Simulation summary

We ran GGA-PBEsol on Sr2TaO4 [I4/mmm] (+1.5% uniaxial strain along [100]) and found that its volume is 14.6 Å³/atom.
We ran WC on SrP3 [C2/m] (at p = 3 GPa) and found that its volume is 20.3 Å³/atom.
When Zr2Ta2NbCo [C2/m] is calculated with PET-OMAD-S (machine-learned potential), the volume is 18.1 Å³/atom.
When Ta4Cr3C7 [R3] (FM configuration) is calculated with DFT-LDA (remark: doubtful), the volume is 9.8 Å³/atom.
When rock-salt tin monotelluride [Fm-3m] (+1% axial strain in the [111] direction) is calculated with GGA-PBEsol, the volume is 31.0 Å³/atom. In the lab, unstrained SnTe (Fm-3m) shows a volume of 31.11 Å³/atom (diffraction).
We ran GGA-PBEsol on La3Au3Bi2AsH3 [R3] and found that its volume is 20.2 Å³/atom.
When Cd8S5Se2Te [P3m1] is calculated with HSE, the volume is 27.5 Å³/atom.
When W3Ti2Si2C7 [R3m] (+2% axial strain in the [0001] direction) is calculated with GGA-PBEsol, the volume is 12.1 Å³/atom.
We ran r²SCAN on V3Cr2 [I4/mmm] and found that its volume is 12.4 Å³/atom.
When V3NbFe2 [P4/mmm] is calculated with DFT-LDA, the volume is 12.5 Å³/atom.
When MnB2 (manganese diboride) [P6/mmm] is calculated with PET-OMat-S (machine-learned potential), the volume is 7.5 Å³/atom. As measured, MnB2 (P6/mmm) has a volume of 7.93 Å³/atom (diffraction).
When Pb2ZrO4 [I4/mmm] is calculated with vdW-DF, the volume is 16.6 Å³/atom.
We ran MACE-MPA-0 (machine-learned potential) on GdSn3 [Pm-3m] (remark: not the ground state) and found that its volume is 26.4 Å³/atom. Experimentally, it has a volume of 25.46 Å³/atom (diffraction).
We ran r²SCAN on wolframite-type indium orthovanadate [P2/c] (+1% isotropic strain within the (100) plane) and found that its volume is 11.1 Å³/atom. Measurements on unstrained InVO4 (Cmcm) find a volume of 13.53 Å³/atom (diffraction).
When TaRh2Al5 [Cm] is calculated with GGA-PBEsol, the volume is 14.9 Å³/atom.
We ran GGA-PBEsol on MnAl6Ge2 [P-62m] and found that its volume is 15.7 Å³/atom.
When InGeTe2 [P4/mmm] is calculated with SevenNet-0 (machine-learned potential), the volume is 28.9 Å³/atom.
We ran LAK on ordered AlAs0.75Sb0.25 [R3m] (+1% axial strain in the [0001] direction) and found that its volume is 25.4 Å³/atom.
We ran MACE-MPA-0 (machine-learned potential) on Rh2Co3 [I4/mmm] and found that its volume is 12.4 Å³/atom.
We ran rev-vdW-DF2 on AlSBr [P21/m] and found that its volume is 26.5 Å³/atom.
We ran PET-OMat-S (machine-learned potential) on ScNiGa [P-62m] (+3% uniaxial strain along [1-100]) and found that its volume is 15.8 Å³/atom.
We ran HSE on ScInBr6 [Fm-3m] and found that its volume is 37.6 Å³/atom.
We ran HSE on Ta3Ni [Pm-3n] and found that its volume is 16.3 Å³/atom.
When Hg3ZnSTe3 [R3m] is calculated with GGA-PBEsol, the volume is 30.6 Å³/atom.
When Mn2Ru3Pt2Ni3 [P4/mmm] is calculated with GGA-PBEsol, the volume is 12.6 Å³/atom.
When Mg5NiIn [P4/mmm] (-0.75% isotropic strain within the (001) plane) is calculated with N12, the volume is 19.9 Å³/atom.
We ran DFT-LDA on Sn2PbSi5 [Cmm2] and found that its volume is 24.3 Å³/atom.
When ordered LaGe0.25Si0.75 [Pmm2] (-0.75% isotropic strain within the (001) plane) is calculated with HSE, the volume is 25.7 Å³/atom.
We ran GFN1-xTB (tight binding) on NbW7 [P4/mmm] (at 16 GPa) and found that its volume is 16.0 Å³/atom.
When Rb3PoF [Pm-3m] is calculated with mBEEF, the volume is 36.2 Å³/atom.
We ran PET-OMat-S (machine-learned potential) on Cr3Au5 [Cmmm] (at 6 GPa) (remark: not the ground state) and found that its volume is 16.4 Å³/atom.
When InAl2P2Sb [Cm] is calculated with HSE, the volume is 24.8 Å³/atom.